Simulation summary

When Zn3Pb3Se5Te (P3m1) is calculated with r2SCAN+SOC, the average volume per atom is 31 A^3/atom. When rhombohedral In3GaSe4 (R3m) (+1.5% biaxial strain in the (0001) plane) is calculated with rVV10, the lowest zone-center optical phonon frequency (negative if imaginary) is 19.34 cm^-1. When monoclinic ZnInCd3 (Cm) is calculated with DFT-PBEsol, the calculated density is 7.769 g/cc, the average distance from each atom to its closest neighbor is 2.756 Å, the unit cell dimension a is 5.786 Å, the lattice parameter b is 5.781 Å, the c is 7.194 Å and the conventional unit-cell parameter β is 113.2 degrees. We ran PET-MAD-S 1.6 (machine-learned potential) on orthorhombic Cu2GeSe3 (+1% biaxial strain in the (001) plane) and found that its energy difference ΔE with respect to the unstrained lattice is 0.896 meV per atom and its average in-plane stress (tensile positive) is 0.660 GPa. We ran DFT-PBEsol on tetragonal ZrHfIr6 (P4/mmm) and found that its ΔE_f is -0.8 eV per atom. We ran DFT-HSE06 on rhombohedral InGa4Sb5 (R3m) (+2.4% biaxial strain in the (0001) plane) and found that its calculated bandgap energy is 0.2 eV. We ran SCAN on trigonal Sr2CaTe3 (P-3m1) and found that its average volume per atom is 36 A^3/atom. When orthorhombic Nb4N3 (Cmmm) is calculated with DFT-r2SCAN, the average volume per atom is 12 A^3/atom. We ran DFT-r2SCAN on In2GaBi3 (Cm) and found that its bulk modulus B_0 is 47 GPa. We ran DFT-r2SCAN on Ta3Ti2CN4 (P-6m2) and found that its average DOS within approximately ±0.2 eV of the Fermi level is 0.321 states/eV per atom, its spin polarization around the Fermi energy is 44.46 % and its maximum spin magnetic moment on a single atom is 0.433 μ_B. When orthorhombic SrAu2GaSn (Imm2) is calculated with DFT-HSE06, the average DOS within approximately ±0.2 eV of the Fermi level is 0.399 states/eV per atom. We ran r2SCAN+D3(BJ) on TaPtSe3Te (Cm) (-3.6% biaxial strain in the (100) plane, other dimensions held) and found that its energy difference ΔE with respect to the unstrained lattice is 30.23 meV per atom and its average in-plane stress (tensile positive) is -6.272 GPa. When orthorhombic Zr2Nb2CN3 (Cmmm) is calculated with DFT-r2SCAN, the ΔE_f is -1.4 eV per atom. When rhombohedral InGa4P3As2 (R3m) is calculated with DFT-HSE06, the lowest zone-center optical phonon frequency (negative if imaginary) is 46.07 cm^-1. We ran HSE06+BSE on orthorhombic CuC2N3 (Cmcm) (+2% biaxial strain in the (010) plane) and found that its E_B of the lowest-lying direct exciton is 0.854 eV, its lowest bright exciton energy is 3.272 eV and its refractive index n at 589 nm with electron-hole interaction is 2.268. We ran r2SCAN+SOC on tetragonal TiIn (P4/mmm) and found that its average volume per atom is 19 A^3/atom. When MgO2 (Pa-3) (-3% biaxial strain in the (001) plane) is calculated with HISS, the average volume per atom is 9 A^3/atom. We ran DFT-PBEsol on Li4AgAu3S4 (C2/m) and found that its longitudinal sound velocity v_l (polycrystalline) is 2.978 km/s, its transverse sound velocity v_t of the polycrystalline aggregate is 1.334 km/s and its Debye temperature Θ_D from the average sound velocity is 169.2 K. We ran DFT-PBEsol on rhombohedral NaCeSe2 (R-3m) and found that its lowest zone-center optical phonon frequency (negative if imaginary) is 113.5 cm^-1. When rhombohedral YScAl2N4 (R3m) (-1.6% biaxial strain in the (10-10) plane) is calculated with DFT-HSE06, the calculated bandgap energy is 1.2 eV. When Si5C (I-4m2) (+2.25% biaxial strain in the (001) plane) is calculated with PET-OMAD-S (machine-learned potential), the energy difference ΔE with respect to the unstrained lattice is 8.785 meV per atom and the average in-plane stress (tensile positive) is 3.778 GPa. When PtTe (P63/mmc) is measured, the volume is 19.93 Å³/atom (diffraction). When rhombohedral PtTe (R3m) is calculated with DFT-r2SCAN, the average volume per atom is 23 A^3/atom. When monoclinic CdHg3TeSe3 (Cm) is calculated with PET-OMat-S (machine-learned potential), the lowest zone-center optical phonon frequency (negative if imaginary) is 22.46 cm^-1. When Ta2O5 (phase not stated) is measured, the band gap is 4.0 eV. We ran DFT-HSE06 on Ta2O5 (C2/m) (remark: doubtful: a label or description may not fit the structure that was computed) and found that its calculated bandgap energy is 4.7 eV.